First-principles data

PBE0 run on monoclinic Mg₃N₂O₈ (P2₁/c, monoclinic) finished: calculated minimum direct energy gap = 7.899 eV
hybrid DFT (HSE06) run on rhombohedral BiScO₃ (bismuth scandium oxide) (R3c, rhombohedral) finished: calculated minimum direct energy gap = 4.269 eV
DFT (r2SCAN) run on monoclinic Ag₃VO₄ (silver orthovanadate) (C2/c, monoclinic) finished: calculated minimum direct energy gap = 1.476 eV
HSEsol run on rutile (titanium(IV) oxide) finished: calculated minimum direct energy gap = 3.270 eV; vs lab value: smallest direct gap 3.2 eV (rutile)
HSE06@PBE run on orthorhombic ordered Hf₀.₇₅Zr₀.₂₅O₂ (Amm2, orthorhombic) finished: calculated minimum direct energy gap = 6.448 eV
PBE0 run on orthorhombic CsLaSeTe (Pmm2, orthorhombic) finished: calculated minimum direct energy gap = 3.327 eV
mBJ run on Pb2BiTaO6 (Pmm2) finished: calculated minimum direct energy gap = 2.749 eV
rSCAN run on Hf2ZrTiO8 (Pmm2) finished: calculated minimum direct energy gap = 2.615 eV
DFT-LDA run on monoclinic ordered Na₀.₅Li₀.₅GeTaO₅ (C2, monoclinic), at 8 GPa finished: calculated minimum direct energy gap = 3.510 eV
PBE0@PBE run on orthorhombic AgAuS (Cmcm, orthorhombic), +0.75% (001) biaxial strain finished: calculated minimum direct energy gap = 1.908 eV
DFT (PBEsol) run on defect chalcopyrite CdIn2Te4 (I-4), -0.8% uniaxial strain along [001] finished: calculated minimum direct energy gap = 0.821 eV; vs lab value: unstrained CdIn2Te4 (I-4): smallest direct gap 1.25 eV
DFT (r2SCAN) run on orthorhombic ordered Sc₀.₇₅Al₀.₂₅N (Cmmm, orthorhombic) finished: calculated minimum direct energy gap = 0.643 eV
HSE06@PBE run on orthorhombic Sb₂SSeI₂ (Pmn2₁, orthorhombic) finished: calculated minimum direct energy gap = 2.140 eV
HSE06@PBE run on cubic perovskite calcium hafnium oxide (Pm3̄m, cubic) finished: calculated minimum direct energy gap = 5.910 eV
PBE0 run on trigonal Sc₃Ga₅BAl₃N₁₂ (P31m, trigonal), -3% (101̄0) biaxial strain finished: calculated minimum direct energy gap = 4.182 eV
HSE06@PBE run on orthorhombic Ga₂AlPAs₂ (Imm2, orthorhombic), ε_[001] = +2.4%, uniaxial finished: calculated minimum direct energy gap = 1.685 eV
DFT (PBE) run on rhombohedral ordered Mg₀.₅Cd₀.₅TiO₃ (R3, rhombohedral), ε_[11̄00] = +1.2%, uniaxial finished: calculated minimum direct energy gap = 3.248 eV
r2SCAN+D3(BJ) run on Ga2SiO5 (Pnnm), +1% biaxial strain in the (010) plane finished: calculated minimum direct energy gap = 3.715 eV
optB88-vdW run on monoclinic ordered GeS₀.₇₅Se₁.₂₅ (C2, monoclinic), biaxially strained by +2% in the (001) plane, cell otherwise fixed finished: calculated minimum direct energy gap = 1.618 eV
PBE0@PBE run on orthorhombic In₂GaP₂As (Imm2, orthorhombic) finished: calculated minimum direct energy gap = 1.899 eV
GW (G0W0 from PBE) run on stishovite (silicon(IV) oxide) (P4₂/mnm, tetragonal), +2.4% [001]/[100] shear strain finished: calculated minimum direct energy gap = 7.533 eV; vs lab value: unstrained SiO2 (P42/mnm): optical gap 8.75 eV (single crystal, 290 K, optical absorption threshold)
GW (G0W0 from PBE) run on cubic Mg₃CTe (Pm3̄m, cubic), +1.6% (001) biaxial strain finished: calculated minimum direct energy gap = 1.076 eV
HSE06@PBE run on rhombohedral NaBe₂BO₃F₂ (R32, rhombohedral) finished: calculated minimum direct energy gap = 7.394 eV
HSE06@PBE run on hexagonal ordered Ge₀.₅Si₀.₅O₂ (P6₃mc, hexagonal) finished: calculated minimum direct energy gap = 6.206 eV
r2SCAN+rVV10 run on Zr2S3Se (P3m1), on the lattice of Sn2S3Se finished: calculated minimum direct energy gap = 1.376 eV
DFT (PBE) run on trigonal ordered Cd₀.₇₅Zn₀.₂₅Se₀.₅Te₀.₅ (P3m1, trigonal), -4.5% [0001] uniaxial strain, lateral dimensions fixed finished: calculated minimum direct energy gap = 0.260 eV
HSE06@PBE run on monoclinic GeSi₂N₄ (Pm, monoclinic) finished: calculated minimum direct energy gap = 5.293 eV
PBE+D3 run on rhombohedral BaSnO₃ (barium metastannate) (R32, rhombohedral) finished: calculated minimum direct energy gap = 1.286 eV; vs lab value: BaSnO3 (cubic perovskite, Pm-3m): smallest direct gap 3.5 eV (approximate)
HSE06@PBE run on orthorhombic InI (indium monoiodide) (Cmcm, orthorhombic), ε_[010] = -0.8%, uniaxial finished: calculated minimum direct energy gap = 1.740 eV
HSE06@PBE run on monoclinic ordered Mg₂Ge₀.₅Si₀.₅O₄ (C2/m, monoclinic) finished: calculated minimum direct energy gap = 5.027 eV
HSE06@PBE run on tetragonal Sr₂AlTaO₆ (strontium aluminum tantalate) (P4/mmm, tetragonal), ε_[100] = -1%, uniaxial finished: calculated minimum direct energy gap = 3.587 eV
DFT (PBEsol) run on rhombohedral ScIn₃O₆ (R3, rhombohedral) finished: calculated minimum direct energy gap = 2.071 eV